## monoclinic Ba2MnP2O8 (C2/m), +1.6% biaxial strain in the (001) plane
GAM results
largest atomic spin magnetic moment: 4.548 μB

## monoclinic HfVO4 (C2/m), +1.6% biaxial strain in the (001) plane
r²SCAN results
largest atomic spin magnetic moment: 1.017 μB
strain energy per atom: 6.023 meV atom⁻¹
mean in-plane stress (negative in compression): 4.871 GPa

## orthorhombic NiGa2O4 (Imma)
LDA+U results
largest atomic spin magnetic moment: 1.748 μB

## tetragonal MgFeCu2N (P4/mmm)
r²SCAN results
remark: doubtful: two programs disagree under PBEsol
largest atomic spin magnetic moment: 2.395 μB

## hexagonal GdLaO3 (P63/mmc)
TPSSh results
largest atomic spin magnetic moment: 6.733 μB

## monoclinic Cu3Sn4GeO8 (Pm), at 3 GPa
HSE06 results
largest atomic spin magnetic moment: 0.574 μB

## tetragonal FeSbO4 (I41md), -1.2% biaxial strain in the (001) plane
HSE06 results
remark: doubtful: the result may have an error that comes from the set-up or the analysis
largest atomic spin magnetic moment: 4.154 μB

## hexagonal CsNiF3 (P63/mmc), spins ferromagnetic
MGGAC results
largest atomic spin magnetic moment: 1.762 μB
measured: CsNiF3 (P63/mmc): ordered moment = 2.26 μB (for Ni, neutron diffraction)

## hexagonal K3Ni2ZnF9 (P63/mmc)
r²SCAN results
largest atomic spin magnetic moment: 1.750 μB

## orthorhombic SrPb3V2O8 (Amm2), on the lattice of Ba3SrV2O8
HSE06 results
largest atomic spin magnetic moment: 0.983 μB

## rhombohedral CaRuPb2O6 (R3), R3 order with 71% unlike pairs
HSE06 results
largest atomic spin magnetic moment: 1.703 μB

## CdMnS2 (R3m)
PBEsol results
remark: not the ground state; doubtful: two programs disagree under PBEsol
largest atomic spin magnetic moment: 4.281 μB